First-principles data

LDA gives infinite-layer CaCuO2 ((100)-plane biaxial strain: +3%) (remark: without LO-TO splitting) a highest Γ-point phonon frequency of 682 cm^-1. In experiments on CaCuO2 (infinite-layer, P4/mmm), the highest zone-centre phonon is 573 cm⁻¹ (film, 300 K, infrared reflectivity).
MS-PBEl gives magnesium metaphosphate (space group P-31m, no. 162) a harmonic average of the effective mass of holes over crystal directions of 2.873 m_e.
WC predicts that GaAl3P3N (space group Pmm2) has a formation energy from the elements of -0.6 eV per atom.
LDA+SOC gives Fr2KYCl6 (space group Fm-3m, no. 225) (remark: without LO-TO splitting) a highest Γ-point phonon frequency of 301 cm^-1.
r2SCAN predicts that Pb3MgS2Se2 (space group R3m, no. 160) has a computed smallest valence-to-conduction band gap at the same k-point of 0.906 eV.
evGW@r2SCAN gives zinc metagermanate (space group R-3, no. 148) (fixed ZnHfO3 cell) a computed smallest valence-to-conduction band gap at the same k-point of 3.177 eV.
PBEsol+DMFT predicts that Rh2Sn3Ge (space group Fmm2, no. 42) (fixed Rh2InSn3 cell) has a largest long-lived d-shell local moment in the paramagnetic state of 0.052 Bohr magnetons, a maximum short-time (τ = 0) d-shell moment of 1.174 Bohr magnetons and a quasi-particle mass in units of the bare band mass of 1.067.
HSE06 gives Li2MgHfSe4 (space group P2/m) a conduction-band effective mass of 0.42 m_e.
r2SCAN predicts that Ba3MoO6 (space group C2/m, no. 12) ((010)-plane biaxial strain: +2%) has a longest Ba bond length in the first coordination shell of 2.825 angstrom and a strain perpendicular to the (010) plane of -1.890 %.
PET-MAD-S 1.6 (machine-learned potential) gives stannite CuZn2InS4 (space group I-42m, no. 121) (under uniaxial strain of +0.8% in the [110] direction) a strain-induced change in total energy of 0.302 meV atom⁻¹ and a longitudinal stress in uniaxial tension (+) or compression (−) of 0.597 GPa.
PET-OMat-S (machine-learned potential) gives Co3Sn2Ge2 (space group Immm) a lowest Γ-point phonon frequency excluding acoustic modes (imaginary reported as negative) of -60.08 cm^-1.
MACE-MPA-0 (machine-learned potential) predicts that LaNiMnGe2 (space group F222) has a maximum phonon frequency at Γ (simulation cell) of 226.4 cm^-1.
PBEsol predicts that BaCaNi2Ru2Ge4 (space group C222, no. 21) has a near-Fermi-level density of states (DOS, window half-width ≈ 0.4 eV) of 0.457 states/eV per atom, an arithmetic mean of the Voigt and Reuss shear moduli of 52.02 GPa, a Young's modulus (Voigt–Reuss–Hill average) of 130.0 GPa, a maximum phonon frequency at Γ (simulation cell) of 285.8 cm^-1, a mixing enthalpy with respect to I-4m2 CaNiRuGe2 and I-4m2 BaNiRuGe2 of 34.32 meV atom⁻¹ and a VRH Poisson's ratio of 0.249.
r2SCAN gives Hf5NbAu2 (space group P-4m2, no. 115) a density ρ of 14.55 g/cc, an average distance from each atom to its closest neighbor of 2.766 angstrom, a cell length a of 5.421 angstrom, a unit-cell parameter c of 5.355 angstrom, an avg. distance from Nb to its 14 NNs of 3.135 angstrom and an avg. distance from Hf to its 14 NNs of 3.138 angstrom.
HSE06 predicts that Cu4SnGeS6 (space group Cm, no. 8) (remark: doubtful) has a harmonic average of the effective mass of holes over crystal directions of 0.360 m_e.
r2SCAN gives Mg2Zn3S4Se (space group I-4m2, no. 119) a conduction-band effective mass of 0.22 m_e.